At the B3LYP level, defect chalcopyrite Ga2S4Zn shows a calculated least direct gap of 3.51 eV. When Ta (Im-3m) is measured, the C44 is 82.55 GPa (cubic, single crystal, 298 K). According to rVV10, bcc Ta has an elastic constant C33 of 260 GPa, an elastic constant C44 of 83.0 GPa and an elastic constant C66 of 83.0 GPa. At the r²SCAN level, Ga3Ge2O10Pr3S3 (P-62c, No. 190) shows a volume of 15.6 Å³/atom. In the lab, BiCsGeS4 (P21/c) shows a volume of 28.72 Å³/atom (153 K, diffraction). According to r²SCAN, BiCsGeS4 (P21/c, No. 14) has a volume of 29.7 Å³/atom. In experiments on O4PY (I41/amd), the optical gap is 8.55 eV (powder, 7 K, exciton peak in VUV luminescence excitation spectrum). At the HSEsol level, xenotime O4PY (I41/amd, No. 141) shows a calculated band gap of 7.86 eV. According to GGA-PBEsol, C15 Al2La has an elastic constant C33 of 147 GPa, an elastic constant C44 of 42.5 GPa and an elastic constant C66 of 42.5 GPa. As measured, CRe2 (P63/mmc) has a bulk modulus of 375 GPa (single crystal, single-crystal XRD under compression). At the r2SCAN+rVV10 level, CRe2 (P63/mmc, No. 194) shows a bulk modulus of 434 GPa. According to MS2, iron pyrite (FeS2) has a spin moment of Fe of 0.00 μB. According to HSE, Nowotny–Juza LiPZn (single point on the r2SCAN geometry) has a calculated least direct gap of 2.59 eV. According to r2SCAN+rVV10, B2 AlIr has a volume of 13.3 Å³/atom. According to HSE06+D3, SiP2O7 (Pa-3) (remark: the highest of several) has a LO phonon at Γ of 1378 cm⁻¹. In the lab, CoO6Ta2 (P42/mnm) shows a volume of 11.43 Å³/atom (diffraction). According to BLYP, trirutile CoO6Ta2 has a volume of 12.0 Å³/atom. As measured, Li2O (Fm-3m) has a Young's modulus of 140 GPa (ceramic), a C11 of 202 GPa (300 K, inelastic neutron scattering) and a C12 of 21.5 GPa (300 K, inelastic neutron scattering). At the HSEsol level, Li2O (Fm-3m, No. 225) shows an isotropic shear modulus of 77.9 GPa, an isotropic Young's modulus of 182 GPa, an isotropic Poisson's ratio of 0.168, an elastic constant C11 of 226 GPa, an elastic constant C12 of 24.1 GPa and an elastic constant C13 of 24.1 GPa. According to HSE06+D3, L12 Al3Li has a formation energy of -0.11 eV/atom. At the RPBE level, CoFe2O4 (Imma, No. 74) shows a spin moment of Co of 2.43 μB and a spin moment of Fe of 3.57 μB. According to BLYP, Reuss's bound, as under hydrostatic pressure, alunite (Al3H6KO14S2) has a bulk modulus of 38 GPa.